Q: What does HSE06@PBE give for a 2D sheet of ordered GaSe0.5S0.5 in No. 186 (3 layers thick)?
A: The calculated band gap is 2.21 eV.

Task: estimate the DFT (LDA) result for a sheet of CoSO in P3m1 (1 layer).
Answer: calculated band gap 0.00 eV

Q: What does LDA (VWN) give for a (001)-oriented surface of alpha-MoSi2 (thickness t = 15.7 Å)?
A: The calculated band gap is 0.00 eV.

Q: What does mBJ give for Al6PSb3As2 in Pm?
A: The calculated band gap is 1.35 eV.

Q: What does DFT-PBE give for the (110) surface of chalcopyrite ZnSnP2 in I-42d (7.9 Å film)?
A: The calculated band gap is 0.67 eV.
In experiments on bulk ZnSnP2 (chalcopyrite, I-42d), the band gap is 1.45 eV.

Q: What does DFT (r2SCAN) give for a 2D sheet of S2Zr in No. 164 (3 layers thick)?
A: The calculated band gap is 1.29 eV.
Measurements on bulk S2Zr (C6, P-3m1) find a band gap of 1.68 eV (indirect).

Q: What does DFT-PBEsol give for a (111)-oriented surface of cuprite (Cu2O) (thickness t = 7.5 Å)?
A: The calculated band gap is 0.53 eV.
In experiments on bulk Cu2O (Pn-3m), the band gap is 2.0 eV (bulk).

Task: estimate the MS2 result for a 2D sheet of ordered GeS0.5Se0.5 in No. 11 (2 layers thick).
Answer: calculated band gap 1.31 eV
In experiments on bulk GeS0.5Se0.5 (alloy, Pnma), the band gap is 1.38 eV (polarised absorption and photoreflectance).

Q: What does hybrid DFT (HSE06) give for SiGe in P-3m1?
A: The calculated band gap is 0.68 eV.
Experiment gives Si0.5Ge0.5 (alloy, amorphous) an optical gap of 1.45 eV (film, hydrogenated a-Si,Ge:H, about 50 at.% Ge, glow discharge, Tauc plot).

Task: estimate the DFT (LDA) result for a sheet of beta-PbO in Pbcm (2 layers).
Answer: calculated band gap 2.30 eV
In experiments on bulk PbO (Pbcm), the band gap is 2.7 eV (at an unstated temperature).

Task: estimate the WC result for a (11-20)-oriented surface of AlO6ScY2 in No. 187 (thickness t = 5.3 Å).
Answer: calculated band gap 3.17 eV

Task: estimate the LAK result for Cr2MoN4W in No. 42 (remark: doubtful).
Answer: calculated band gap 0.00 eV

Task: estimate the revPBE result for a (100)-oriented surface of orthorhombic AlO3Y (thickness t = 5.3 Å).
Answer: calculated band gap 3.31 eV

Task: estimate the PBE+D3(BJ) result for a sheet of Bi3SbTe6 in Cm (2 layers).
Answer: calculated band gap 0.52 eV

Task: estimate the DFT-PBEsol result for As2Fe2LiZn in No. 51.
Answer: calculated band gap 0.00 eV

Q: What does DFT-PBE give for a (010)-oriented surface of HfN2Nb in No. 12 (thickness t = 4.6 Å)?
A: The calculated band gap is 0.00 eV.